compound; space group; system; theory; result; experimental value
Na2HgS2; I4/mmm; -; HSE06 hybrid DFT; computed smallest direct gap 2.852 eV; -
InGa3N4; Amm2; -; r2SCAN meta-GGA; computed smallest direct gap 1.168 eV; InGa3N4 (alloy, P63mc): band gap = 2.55 eV (film, 105 nm, 295 K, optical transmission)
MgCd3S2Se2; R3m; -; HSEsol; "computed smallest direct gap 1.207 eV; direction-averaged hole mass mh (harmonic mean) 0.502 mₑ"; -
Mg2InNbO6; R3; at the lattice parameters of Mg2LaNbO6; r2SCAN meta-GGA; computed smallest direct gap 3.797 eV; -
ZnAl2SnAs4; I-42m; -; r2SCAN meta-GGA; computed smallest direct gap 1.265 eV; -
Zn2Ge2P3Sb; C2; at the lattice parameters of Zn2Ge2P3As; DFT (PBEsol); computed smallest direct gap 0.678 eV; -
CaCdHf2O6; Imm2; -; DD-PBE0; computed smallest direct gap 5.018 eV; -
AlSiS; R-3m; (0001) plane strained biaxially by +0.75%; HSE06+D3(BJ); computed smallest direct gap 2.249 eV; -
InGa4As2P3; R3m; at the lattice parameters of InAl4As2P3; DFT-LDA; computed smallest direct gap 0.590 eV; -
epsilon-indium monoselenide; -; shear strain of +1.12% between the [1-100] and [0001] directions; DD-RSH-CAM; computed smallest direct gap 1.502 eV; unstrained InSe (P-6m2): band gap = 1.31 eV (4 K, near-band-edge photoluminescence peak)
Zn2PN3; Cmc2_1; -; HSE06 hybrid DFT; computed smallest direct gap 4.991 eV; -
FeO4; I-42m; at 6 GPa; DSH; computed smallest direct gap 2.339 eV; -
Cd4SSe3; R3m; -; HSEsol; computed smallest direct gap 1.400 eV; -
ZnGeO3; P-1; -; HSE06 hybrid DFT; computed smallest direct gap 4.150 eV; -
Pb3CdSe4; C2/m; -; HSE06 hybrid DFT; computed smallest direct gap 1.355 eV; -
AlB4N5; I-4m2; (001) plane strained biaxially by -1.5%; HSE06 hybrid DFT; computed smallest direct gap 5.318 eV; -